We ran DFT-r2SCAN on ordered PtGe₀.₅Si₀.₅ (space group Pmn2₁) (+1% equibiaxial strain in (010)) and found that its mean density of states in a window of roughly ±0.2 eV centred on EF is 0.233 states/eV per atom.

When Y₃InN₄ (space group I4/mmm) is calculated with DFT (LDA), the hole effective mass (harmonic mean over directions) is 0.316 mₑ.

We ran PET-OMAD-S (machine-learned potential) on ZrS₂ (zirconium disulphide) (space group P2₁/c) (uniaxial strain ε = -0.75% along [001]) and found that its cell volume per atom is 20 Å³ per atom.

When ZrW₃Si₄ (space group Pmm2) is calculated with DFT-PBEsol (remark: doubtful), the cell volume per atom is 15 Å³ per atom.

We ran HSE06@PBE on ordered Be₅Zn₀.₅Cd₀.₅O₆ (space group P1) and found that its calculated min. direct gap is 5.014 eV.

We ran DFT-PBEsol on Ga2BP3 (space group Imm2) (-1.5% biaxial strain in the (001) plane) and found that its CBM effective mass is 0.29 mₑ.

We ran PET-OMat-S+D3(BJ) (machine-learned potential) on HfSnS2Se2 (space group P3m1) (+3% biaxial strain in the (0001) plane) and found that its total energy per atom referenced to zero strain is 18.24 meV per atom and its mean in-plane stress σ∥ (positive = tensile) is 3.886 GPa.

When HfGeO₄ (hafnium germanate) (space group Pnc2) is calculated with PBE0@PBE, the calculated energy band gap is 5.5 eV.

When ordered W₀.₇₅Mo₀.₂₅C (space group Amm2) (uniaxial [100] strain of +2.25%, laterally clamped) is calculated with DFT-PBE, the avg. NN distance rNN is 2.209 Å, the d_min(W–first shell) is 2.204 Å and the longest W bond length in the first coordination shell is 2.226 Å.

When PtNiGe₃ (space group P3m1) is calculated with DFT-PBEsol, the heat of formation is -0.2 eV/atom.

In the lab, unstrained In5Cl9 (R-3c) shows a = 12.343, c = 17.831 Å (diffraction). When In₅Cl₉ (space group R-3c) (+2.4% equibiaxial strain in (0001)) is calculated with DFT-PBEsol, the unit-cell edge length a is 12.53 Å, the unit-cell edge length c is 17.26 Å, the density ρ is 3.792 g/cm3, the avg. NN distance rNN is 2.647 Å, the d_min(Cl–first shell) is 2.432 Å and the longest Cl bond length in the first coordination shell is 2.662 Å.

When GeTaCSn (space group Pmm2) is calculated with DFT-PBE, the heat of formation is 0.5 eV/atom.

We ran PBE+D3(BJ) on pyrite-type zinc diselenide and found that its calculated min. direct gap is 0.928 eV.

We ran PET-OMat-S (machine-learned potential) on Ge5S2Se3 (space group R-3m) and found that its elastic modulus C44 is 49.44 GPa.

When MnSiN₂ (manganese silicon nitride) (space group Cm) (uniaxial strain ε = -4.5% along [001]) is calculated with DFT-r2SCAN, the magnetic moment per atom is 0.0 μB per atom.

We ran DFT (LDA) on ordered In₀.₅Ga₁.₅O₃ (space group Cm) (biaxially strained by -3% in the (010) plane, cell otherwise fixed) (remark: doubtful) and found that its hole effective mass (harmonic mean over directions) is 1.340 mₑ.

We ran DFT (LDA) on cubic LaAlO3 (space group Pm-3m) (-3% uniaxial strain along [111]) and found that its total energy per atom referenced to zero strain is 12.88 meV per atom and its uniaxial stress (+ tensile, − compressive) is -13.06 GPa.

When a sheet of Bi₂Te₂Se (+2% in-plane biaxial strain) is calculated with PET-OMat-S (machine-learned potential), the total energy per atom referenced to zero strain is 4.863 meV per atom and the mean in-plane 2D stress (positive = tensile) is 1.135 N/m.

When Pt3NiGe2Si2 (space group Pm) (-1.2% uniaxial strain along [001]) is calculated with PET-OMat-S (machine-learned potential), the total energy per atom referenced to zero strain is 0.810 meV per atom and the uniaxial stress (+ tensile, − compressive) is -1.479 GPa.

We ran GW (G0W0 from PBEsol) on GeSi₂ (space group P-3m1) (+1% equibiaxial strain in (0001)) and found that its calculated min. direct gap is 1.467 eV.

We ran DFT-PBEsol on Si₃Ge₂Sn (space group P3m1) (+1.2% equibiaxial strain in (0001)) (remark: without LO-TO splitting) and found that its ω_max(Γ) is 427 1/cm.

We ran DFT-PBEsol on BaSrHgAs₂ (space group P3m1) (uniaxial strain ε = +4.5% along [1-100]) and found that its average Poisson strain is -1.638 %.

We ran PET-OMat-S (machine-learned potential) on BaTe₃ (barium tritelluride) (space group P-42₁m) and found that its heat of formation is -0.9 eV/atom.

As measured, unstrained TiO2 (phase not stated) has a Young's modulus of 284.2 GPa (ceramic, pore-free). As measured, unstrained TiO2 (rutile, P42/mnm) has a shear modulus of 112.44 GPa (single crystal, 298 K, Hill average from single-crystal constants, ultrasonic pulse). We ran MACE-MPA-0 (machine-learned potential) on TiO₂ (titanium(IV) oxide) (space group P4₂/mnm) (lattice parameters set to ZrO₂ values) and found that its shear modulus (VRH average) is 27.38 GPa, its modulus of elasticity (Hill average) is 64.88 GPa, its elastic modulus C11 is 75.25 GPa, its elastic modulus C12 is -24.69 GPa, its elastic modulus C13 is 67.40 GPa and its elastic modulus C33 is 198.7 GPa.